compound; symmetry; theory; heat of formation [eV/atom]; experimental value
FeOCl (iron oxychloride); Pmmn; rVV10; -1.20; formation enthalpy = -411 kJ/mol (powder, 298.15 K, HCl solution calorimetry)
Cu2ZnGeSe4 (copper zinc germanium selenide); I-4; revPBE; -0.34; -
Pb4V2O21Se6; Fdd2; r²SCAN; -1.36; -
antifluorite magnesium plumbide; -; rVV10; -0.03; formation enthalpy = -52.7 kJ/mol, or -0.182 eV/atom (fluorite, 298 K)